DFT results

According to optB88-vdW, D023 Al3Hf has a mean atomic volume of 17.2 Å^3/atom.
According to AM05, Ag2Gd in I4/mmm, No. 139 has a mean atomic volume of 21.1 Å^3/atom. Measurements on Ag2Gd (I4/mmm) find a volume of 21.84 Å³/atom (diffraction).
At the LDA level, monoclinic CrS shows a mean atomic volume of 12.2 Å^3/atom. Experimentally, CrS (P63/mmc) has a volume of 14.81 Å³/atom (diffraction).
According to r²SCAN, EuLiPSe4 in Ama2, No. 40 has a mean atomic volume of 25.7 Å^3/atom.
At the vdW-DF-cx level, Ruddlesden-Popper Zr2Ba3S7 in P4_2/mnm, No. 136 shows a mean atomic volume of 26.1 Å^3/atom. In experiments on it, the volume is 26.32 Å³/atom (153 K, diffraction).
According to vdW-DF2, InI in Cmcm has a mean atomic volume of 45.2 Å^3/atom. As measured, it has a volume of 37.35 Å³/atom (diffraction).
According to GGA-PBEsol, CsSbS2 in P21/c has a mean atomic volume of 31.6 Å^3/atom. Experiment gives it a volume of 32.64 Å³/atom (diffraction).
At the LAK level, C15 Al2Sc shows a mean atomic volume of 18.1 Å^3/atom.
According to PBE+D3, V3BiPb3O12 in Cc, No. 9 has a mean atomic volume of 16.6 Å^3/atom.
At the AM05 level, L12 IrMn3 shows a mean atomic volume of 11.8 Å^3/atom.
According to optB88-vdW, β-AlK3F6 in I4/m, No. 87 has a mean atomic volume of 15.2 Å^3/atom.
At the rev-vdW-DF2 level, celestine (SrSO4) shows a mean atomic volume of 12.9 Å^3/atom. Measurements on it find a volume of 12.78 Å³/atom (diffraction).
At the RPBE level, Mn5Si3-type Zr5Si3 in P6_3/mcm, No. 193 shows a mean atomic volume of 19.7 Å^3/atom. When Zr5Si3 (P63/mcm) is measured, the volume is 18.71 Å³/atom (diffraction).
According to GGA-PBEsol, gamma-CuI has a mean atomic volume of 26.2 Å^3/atom. As measured, CuI (F-43m) has a volume of 29.08 Å³/atom (diffraction).
According to r²SCANh, In in I4/mmm has a mean atomic volume of 26.1 Å^3/atom. As measured, it has a volume of 26.14 Å³/atom (diffraction).
According to BEEF-vdW, PbFeO(BO3) in Pnma has a mean atomic volume of 13.1 Å^3/atom. In the lab, it shows a volume of 12.43 Å³/atom (diffraction).